{"formula": "In₃PAs₂", "sg": "Imm2", "xc": "PET-OMAD-S (machine-learned potential)", "volume [Å³ per atom]": 27.3}
{"formula": "Zr₆InAl", "sg": "Pm3̄", "xc": "SevenNet-l3i5 (machine-learned potential)", "shear modulus (Hill average) [GPa]": 21.71, "Young's modulus (Hill average) [GPa]": 60.06, "elastic constant C11 [GPa]": 134.4, "elastic constant C12 [GPa]": 61.86, "elastic constant C44 [GPa]": 15.19, "Poisson's ratio (Hill average)": 0.384}
{"formula": "GeSc2Te4", "sg": "R-3m", "case": "+1.5% biaxial strain in the (0001) plane", "xc": "DFT-LDA", "lowest optical phonon at the zone centre (negative if imaginary) [cm⁻¹]": 46.19}
{"formula": "zinc-blende CdO", "xc": "vdW-DF-cx", "volume [Å³ per atom]": 16.2, "measured": "CdO (Fm-3m): volume 12.94 Å³/atom (diffraction)"}
{"formula": "cubic perovskite CsHgF3", "sg": "Pm-3m", "case": "-3.6% biaxial strain in the (111) plane", "xc": "r2SCAN meta-GGA", "lattice constant a [Å]": 4.565, "density [g/cm³]": 6.848, "mean distance to the nearest neighbour [Å]": 2.453, "shortest distance from Cs to its first shell of neighbours [Å]": 3.134, "longest distance from Cs to its first shell of neighbours [Å]": 3.320, "strain normal to the (111) plane [%]": 4.880, "measured": "unstrained CsHgF3 (cubic perovskite, Pm-3m): a = 4.57 Å"}
{"formula": "B2 RhIn", "case": "-0.8% biaxial strain in the (110) plane", "xc": "HSE06 hybrid DFT", "volume [Å³ per atom]": 16.2, "measured": "unstrained RhIn (Pm-3m): volume 16.32 Å³/atom (diffraction)"}
{"formula": "ZnAg", "sg": "P4/nmm", "xc": "r2SCAN meta-GGA", "density of states within about 0.2 eV of the Fermi level [states/eV per atom]": 0.244, "Drude plasma energy (mean over directions) [eV]": 9.071, "Drude plasma energy (in the basal plane) [eV]": 9.103, "Drude plasma energy (along c) [eV]": 9.006, "resistivity times mean free path, ρλ (mean over directions) [10⁻¹⁶ Ω m²]": 8.703, "resistivity times mean free path, ρλ (in the basal plane) [10⁻¹⁶ Ω m²]": 8.575}
{"formula": "YAlOSe₂", "sg": "P4/nmm", "xc": "HISS+SOC", "remark": "doubtful", "mean electron mass [electron masses]": 0.82}
{"formula": "Sr2Ni2Si5Ge", "sg": "Amm2", "case": "at 4 GPa", "xc": "vdW-DF-cx", "density of states within about 0.2 eV of the Fermi level [states/eV per atom]": 0.302}
{"formula": "Mg₂CdZnO₄", "sg": "I4̄2m", "xc": "HSE06 hybrid DFT", "energy of formation [eV per atom]": -1.97}
{"formula": "Ga₆N₃PAs₂", "sg": "P31m", "xc": "vdW-DF-C09", "remark": "doubtful: it includes the strain energy of another functional's geometry", "energy of formation [eV per atom]": -0.25}
{"formula": "Rb₂Cu₂TeSe", "sg": "Amm2", "xc": "DFT (PBEsol)", "remark": "without LO-TO splitting", "top optical phonon [cm⁻¹]": 322}
{"formula": "Se4O9", "sg": "R-3", "xc": "rVV10", "elastic constant C44 [GPa]": 9.68, "highest zone-centre vibration of the computed cell [cm⁻¹]": 732.9, "Poisson's ratio (Hill average)": 0.293}
{"formula": "Mg3Zn2Te5", "sg": "I-4m2", "case": "+2.25% uniaxial strain along [001]", "xc": "HSE12s", "computed smallest direct gap [eV]": 2.634}
{"formula": "HfZr₃F₈", "sg": "R3m", "xc": "DD-PBE0", "computed smallest direct gap [eV]": 2.647}
{"formula": "Pd₄Ni", "sg": "I4/mmm", "case": "+2% uniaxial strain along [110]", "xc": "PBEsol+SOC", "density of states within about 0.2 eV of the Fermi level [states/eV per atom]": 1.652, "largest spin moment on one atom [μB]": 0.863, "largest orbital moment on one atom, in size [μB]": 0.093}